PBEsol predicts that the (0001) surface plane of tistarite (titanium sesquioxide) (4.6-Å-thick slab) has an E_vac − E_F of 3.3 eV. In the lab, Ti2O3 (R-3c) shows a work function of 3.9 eV (single crystal, (10-12) face, UHV cleaved).
SCAN predicts that germanium(10-10) (space group P63/mmc) (10.3-Å-thick slab) (remark: doubtful: the cells may differ in a second way, such as a distortion that only some of them made, so their differences needn't come from the stated change) has an E_vac − E_F of 4.3 eV. In the lab, Ge (Fd-3m) shows a work function of 4.76 eV.
PBE predicts that MoTiC2(11-20) (space group P-6m2) (5.4-Å-thick slab) (remark: doubtful: the cells may differ in a second way, such as a distortion that only some of them made, so their differences needn't come from the stated change) has an E_vac − E_F of 4.3 eV.
LDA gives a Mg-on-Bi substitution in a sheet of ordered BiSbS1.5Te1.5 (on 1 of 4 sublattice sites) (remark: doubtful) an E_vac − E_F of 5.5 eV.
PBEsol gives sodium iron arsenide(100) (space group P4/nmm) (5.8-Å-thick slab) (remark: doubtful) an E_vac − E_F of 3.2 eV. Measurements on NaFeAs (P4/nmm) find a work function of 2.45 eV (on the (001) face, by laser photoemission, on a cleaved crystal).
PBEsol predicts that the (110) surface of Pt2GeSi (space group P4mm) (4.9 Å film) has an E_vac − E_F of 4.9 eV.
LDA predicts that B2 nickel monoaluminide(110) (space group Pm-3m) (10.2-Å-thick slab) has an E_vac − E_F of 4.9 eV. As measured, it has a work function of 4.81 eV (CsCl structure (B2), (110) face, photoemission low-energy cutoff).
PBE gives the (001) surface of W2MoSi6 (space group C222) (13.2 Å film) an E_vac − E_F of 4.3 eV.